Calculated properties

indium phosphide (P-6m2) by WC => average DOS within approximately ±0.2 eV of the Fermi level 0.483 states/eV per atom, mean Fermi velocity ⟨vF⟩ 8.579 10⁵ m/s
SnMgSe2 (R-3m) by r2SCAN meta-GGA => ΔEf -0.9 eV atom⁻¹
Cu2GeSTe2 (Cm) by PBEsol+D3(BJ) => calculated electronic band gap 0.0 eV
ZrO2 (Pca21), +1% biaxial strain in the (010) plane, other dimensions held by PET-OMat-S (machine-learned potential) => strain energy Es 2.960 meV/atom, avg. in-plane stress (+ = tension) 3.919 GPa
BaNiGa2 (R-3m) by vdW-DF3-opt2 => average DOS within approximately ±0.2 eV of the Fermi level 0.763 states/eV per atom, mean Fermi velocity ⟨vF⟩ 4.311 10⁵ m/s
MgInTi4C2 (P-6m2) by r2SCAN meta-GGA => calculated electronic band gap 0.0 eV
Pd2AuMg (P4/mmm) by PET-OMat-S (machine-learned potential) => shear modulus (VRH average) 38.35 GPa, VRH Young's modulus 104.0 GPa, C11 146.2 GPa, C12 93.82 GPa, C13 116.0 GPa, C33 152.1 GPa
Sn2Zn2SSe3 (R3m) by HISS+SOC => calculated electronic band gap 1.0 eV
hexagonal tungsten disilicide (P6_222), uniaxial [1-100] strain of +0.5% by sX-LDA => calculated electronic band gap 0.2 eV [experimental value: WSi2 (hexagonal, P6222): band gap 0.4 eV (film, thermal gap from intrinsic region above 800 K, metastable phase, sheet resistivity vs temperature)]
AgCuO2 (Pmmm) by PET-OMAD-S (machine-learned potential) => volume 13 Å^3/atom [experimental value: AgCuO2 (R-3m): volume 12.39 Å³/atom (diffraction)]
Be2Hg2Se3S (Pm) by GGA-PBEsol => conduction-band effective mass 0.12 m_e
Au3Ru (Cmmm), keeping the RuRh3 lattice by r2SCAN meta-GGA => average DOS within approximately ±0.2 eV of the Fermi level 0.748 states/eV per atom, mean Fermi velocity ⟨vF⟩ 4.092 10⁵ m/s, direction-averaged ωp 6.215 eV, bulk resistivity × MFP, directional mean 7.550 10⁻¹⁶ Ω m²